DFT results

| compound | symmetry | method | result | expt. |
|---|---|---|---|---|
| Li6Rb5B11O22 | C2 | vdW-DF3-opt2 | a 11.605 Å; b lattice parameter 7.124 Å; c-axis lattice parameter 13.683 Å; angle β between lattice vectors a and c 106.55 degrees | - |
| full-Heusler TiRu2Ge | - | revPBE | a 6.106 Å | a = 6.034 Å (polycrystal, 300 K, powder X-ray diffraction) |